Simulation summary

ScHfBeAl3 (R-3m, rhombohedral) was studied in PBEsol with the coupling to phonons, where its Sommerfeld constant γ equals 14.68 mJ/(mol K²).
Within r²SCAN, Li2Sn (I4/mmm) is found to have an atomic volume of 18.6 Å³ per atom.
Sr2TaSbO6 (C2/m, monoclinic) was studied in r²SCAN, where its net spin moment equals 0.00 μB/atom.
indium sulphide (Ia-3, cubic) was studied in r2SCAN+rVV10, where its atomic volume equals 22.8 Å³ per atom. As measured, In2S3 (R-3c) has a volume of 21.83 Å³/atom (diffraction).
Within time-dependent r2SCAN, MoAl3B8 (Cmmm, orthorhombic) is found to have a TDDFT principal electron energy-loss peak position of 23.2 eV.
Within time-dependent LDA, Li3P (P63/mmc) is found to have a TDDFT principal electron energy-loss peak position of 14.8 eV.
LiPbP (P63/mmc, hexagonal) was studied in r2SCAN+rVV10, where its atomic volume equals 20.6 Å³ per atom.
Nb12SnGeSb2 (Fm-3, cubic) was studied in r²SCAN, where its logarithmic moment ω_log of the Eliashberg spectral function at the r2SCAN level equals 17.8 meV, its defect-free London length λL with the r2SCAN functional equals 107 nm, its clean-limit coherence length (r2SCAN) equals 5 nm, its relative spread of the superconducting gap Δk across the Fermi surface in r2SCAN equals 22 % and its λep⟨(ħω)²⟩ with the r²SCAN functional equals 512 meV².
Mg2Ru2Al (I4/mmm, tetragonal) was studied in GGA-PBEsol (remark: the magnetic order is undecided), where its net spin moment equals 0.14 μB/atom.
Within r²SCAN, Pd8Pt11Zn5 (P4/mmm) is found to have an atomic volume of 14.7 Å³ per atom.
Co3Ge2Si (P6/mmm, hexagonal) was studied in r2SCAN+rVV10, where its formation enthalpy equals -0.11 eV/atom.
Within Boltzmann equation in r2SCAN, RbNa2AgO2 (Pnnm, orthorhombic) is found to have an orientation-averaged phonon thermal conductivity at 300 K from r²SCAN Boltzmann transport calculations of 1.98 W/(m·K).
lead zirconate titanate 50/50 (P4mm, tetragonal) was studied in HSE06, where its formation enthalpy equals -2.43 eV/atom.
MgTe2O5 (Pbcn) was studied in HSE06, where its calculated band gap equals 3.37 eV.
P2O3S2 (Pnn2, orthorhombic) (gap: G0W0) was studied in the Bethe-Salpeter equation (on r2SCAN's bands), where its Eb^BSE (lowest singlet exciton) equals 1.666 eV, its splitting between the lowest singlet and the first non-dark singlet equals 45 meV and its ΔEST equals 673.3 meV.
Within r2SCAN+rVV10, CdSnF4 (Pc, monoclinic) is found to have a volumetric mass density of 5.94 g/cm^3, a signed distance to the hull of all other phases (positive above) of 3 meV/atom and an E_coh of 3.88 eV/atom.
Within a relaxation time of 10 fs in r2SCAN with spin-orbit coupling, Na4CuAgSb2 (C2/m, monoclinic) (temperature: 300, doping: 18) is found to have a maximum n-type power factor at 300 K (τ = 10 fs) of 3.4 μW/(cm K²) and a (S²σ)_max for hole doping (CRTA, τ = 10 fs, T = 300 K) of 10.3 μW/(cm K²).
NaLa2TaO6 (P21/c) was studied in GGA-PBEsol, where its net spin moment equals 0.00 μB/atom.
TlIn3Br4 (Amm2, orthorhombic) was studied in r²SCAN, where its me* equals 0.26 mₑ.
KBiO2 (C2/c) was studied in r2SCAN+rVV10, where its net spin moment equals 0.00 μB/atom.
In2NbMoS4 (Pmm2, orthorhombic) was studied in vdW-DF3-opt2, where its formation enthalpy equals -0.89 eV/atom.
NaHgSn (P63/mmc, hexagonal) was studied in r2SCAN+rVV10, where its atomic volume equals 24.5 Å³ per atom.
Within r²SCAN, sodium magnesium trifluoride (R3c, rhombohedral) is found to have a high-frequency dielectric constant of 1.89, a minimum optical vibrational frequency of 89 1/cm, a max. Gamma-point phonon frequency (incl. LO/TO splitting) of 600 1/cm and a dielectric factor 1/ε∞ − 1/ε0 in the Fröhlich coupling of 0.394.
Within GGA-PBEsol, LuCu3(BO3)2 (R-3) (compare: mixture) is found to have a volume V from the PBE functional revised for solids (PBEsol) of 10.88 Å³ per atom and a PBEsol formation energy of -1.819 eV/atom.